DFT results

ordered Cs0.5Na0.5F in #166 / PBE+D3(BJ) / low-frequency dielectric constant: 9.3
WMoS3Se in #156, (0001) biaxial strain, ε = -1.5% / SevenNet-l3i5+D3(BJ) (machine-learned potential) / strain-induced change in total energy: 6.528 meV atom⁻¹ / average in-plane stress (σxx + σyy)/2 (tensile > 0): -3.975 GPa
Cr2Se3 in R-3, +1.5% uniaxial strain along [0001] / GGA-PBEsol / net spin moment: 0.00 μB/atom
GaAlAsSb in #6 / GGA-PBE / unit cell dimension a: 6.945 Å / b-axis length: 4.220 Å / c: 7.309 Å / ρ: 4.549 g/cm3 / ⟨dNN⟩: 2.542 Å / lattice angle β of the conventional cell: 90.01 degrees
L11 NiCu in R-3m, -2.4% biaxial strain in the (0001) plane / r2SCAN meta-GGA / Fermi velocity averaged over the Fermi surface: 4.024 10⁵ m/s
WGeSi in Cmcm, +1.6% uniaxial strain along [100] / DFT-LDA (remark: doubtful) / density of states within about 0.2 eV of the Fermi energy: 0.149 states/eV per atom
Y2TaNbO8 in Immm, at 10 GPa / HSE06@PBE / calculated Eg: 4.45 eV
FePtCo6 in #123 / SevenNet-l3i5 (machine-learned potential) (remark: without LO-TO splitting) / ω_max(Γ): 260 cm⁻¹
Pb2RuTaO6 in #123, uniaxial strain ε = -1% along [001] / GGA-PBEsol / mean atomic volume: 12.7 Å3/atom
ScBiO2Te in #107 / MACE-MPA-0 (machine-learned potential) / c44: 10.95 GPa / ν (Hill average): 0.348 / longitudinal acoustic velocity (polycrystalline average): 3.934 km s⁻¹ / transverse wave speed cT in a polycrystalline solid: 1.899 km s⁻¹ / Debye temperature from elastic constants: 240.0 K
TiVO4 in #109, (001) biaxial strain, ε = +2.25% / GGA-PBEsol / strain perpendicular to the (001) plane: -1.567 %
Al4PAsSb2 in #40 / MACE-MPA-0 (machine-learned potential) / formation energy: -0.32 eV atom⁻¹
ordered Ge1.5Si1.5N4 in #5, (010) biaxial strain, ε = -1.2% / PBE0@PBE / calculated smallest valence-to-conduction band gap at the same k-point: 5.191 eV
tantalum dioxyfluoride (TaO2F) in #131 / HSE06@PBE / calculated smallest valence-to-conduction band gap at the same k-point: 4.394 eV; vs experiment: TaO2F (perovskite-type with empty A site, Pm-3m): band gap = 4.1 eV (powder, diffuse reflectance)
Sc2GeSiO7 in #8 / PW91 (remark: doubtful: it includes the strain energy of another functional's geometry) / formation energy: -2.85 eV atom⁻¹
RhCo4Ni in #156, uniaxial strain ε = +0.75% along [1-100] / GGA-PBEsol / avg. transverse strain εT: -0.205 %
lanthanum yttrium oxide (LaYO3) in #161 / MACE-MPA-0 (machine-learned potential) / frequency of the lowest Γ-point optical mode (negative values denote imaginary frequencies): 109.3 cm⁻¹
MnP-type palladium monosilicide in #62 / PET-OMat-S (machine-learned potential) / mean atomic volume: 15.1 Å3/atom; vs experiment: volume = 14.51 Å³/atom (diffraction)
zincblende aluminum arsenide, uniaxial strain ε = +0.75% along [111] / MACE-MPA-0 (machine-learned potential) (remark: without LO-TO splitting) / ω_max(Γ): 329 cm⁻¹; vs experiment: unstrained AlAs (zinc blende, F-43m): highest zone-centre phonon = 363 cm⁻¹ (Raman)
KBiO2 in #166, under 15 GPa / HSE06@PBE / calculated Eg: 1.98 eV
TiTaCoAl3 in #38, (010) plane strained biaxially by +2.25%, remaining dimensions unchanged / PET-OMat-S (machine-learned potential) / strain-induced change in total energy: 13.14 meV atom⁻¹ / average in-plane stress (σxx + σyy)/2 (tensile > 0): 5.945 GPa
Ru3Ni in #47, (001) biaxial strain, ε = +2% / MACE-MPA-0 (machine-learned potential) / mean atomic volume: 13.6 Å3/atom
gallium(II) sulfide (GaS) in #166 / PBE+D3(BJ) / total energy with respect to the P63/mmc structure: 5.20 meV atom⁻¹
VNi3Si8 in #65 / RPBE / density of states within about 0.4 eV of the Fermi energy: 0.451 states/eV per atom